Computed values

With WC, we obtain for Mg1 Zn2 (space group C2/c, no. 15) (+1.5% equibiaxial strain in (001)) a V/N of 16.0 Å^3/atom. Measurements on unstrained Mg1 Zn2 (P63/mmc) find a volume of 16.23 Å³/atom (diffraction).
With DFT-r2SCAN, we obtain for Cu1 S4 Zn3 (space group P-43m, no. 215) a V/N of 18.9 Å^3/atom.
With HISS, we obtain for Fe1 Mn1 Zn4 (space group Immm, no. 71) a computed band gap of 0.00 eV.
With DFT-r2SCAN, we obtain for Ge1 Hf1 Rh1 (space group Pnma, no. 62) a Debye characteristic temperature from elastic data of 353.9 K. In the lab, Ge1 Hf1 Rh1 (P-62m) shows a Debye temperature of 310 K (single crystal, calorimetric, low-temperature specific heat in 1 T).
With DFT-HSE06, we obtain for HfMoS3Te (space group P3m1) a N(E) within ~0.2 eV of EF of 0.232 states/eV per atom.
With PET-OMat-S (machine-learned potential), we obtain for TaWIr3Co3 (space group Amm2) a bulk modulus K of 283 GPa.
Calculations on Cd2 Mg1 Se4 Zn1 (space group P-42m, no. 111) with AM05 yield a bulk modulus K of 52 GPa.
Calculations on spinel trinickel tetraselenide with optPBE-vdW yield a N(E) within ~0.4 eV of EF of 0.683 states/eV per atom.
Calculations on Co9 Ta2 W1 (space group R3m, no. 160) (+1% equibiaxial strain in (10-10)) with DFT-PBEsol yield a N(E) within ~0.4 eV of EF of 0.998 states/eV per atom, an elastic strain energy of 3.701 meV atom⁻¹ and a mean in-plane normal stress in the tension-positive convention of 5.243 GPa.
Calculations on Li1 Na1 Se2 Zn1 (space group P3m1, no. 156) with DFT-PBEsol yield a directional harmonic mean hole mass ⟨1/mh*⟩⁻¹ of 0.446 m_0, a G_Hill of 20.51 GPa, a Young's modulus (Voigt–Reuss–Hill average) of 51.76 GPa, an elastic stiffness c11 of 75.72 GPa and an elastic stiffness c12 of 29.13 GPa.
Calculations on Fe4Co3Pt (space group I4/mmm) with DFT-PBEsol yield a formation energy per atom of -0.02 eV/atom.
Calculations on Fe1 Mn2 Pd6 (space group Fmmm, no. 69) with DFT-PBEsol (remark: not the ground state) yield a N(E) within ~0.2 eV of EF of 0.857 states/eV per atom, a spin polarization near the Fermi level of -31.03 % and a largest atomic spin magnetic moment of 3.665 Bohr magnetons.
Calculations on Ge1 Pd1 S1 (space group Pca2₁, no. 29) (+0.75% equibiaxial strain in (010)) with DFT-HSE06 yield an a-axis length of 5.920 Å, a b-axis lattice constant of 5.919 Å, a cell length c of 5.885 Å, a crystal density of 6.800 g/cc, a mean nearest-neighbour distance of 2.354 Å and a d_min(Ge–first shell) of 2.297 Å.
With PET-MAD-S 1.6 (machine-learned potential), we obtain for Cu2 S1 Se3 Si1 Zn1 (space group P1, no. 1) a formation energy per atom of -0.55 eV/atom.
Calculations on Al2 Ca4 Cu5 Zn1 (space group Amm2, no. 38) with DFT-PBEsol yield a formation energy per atom of -0.21 eV/atom.
Calculations on Mg3Pd4Ga2 (space group P-3m1) (+2.4% biaxial strain in the (0001) plane, other dimensions held) with DFT-PBEsol (remark: doubtful) yield a N(E) within ~0.2 eV of EF of 0.376 states/eV per atom and an elastic strain energy of 14.71 meV atom⁻¹.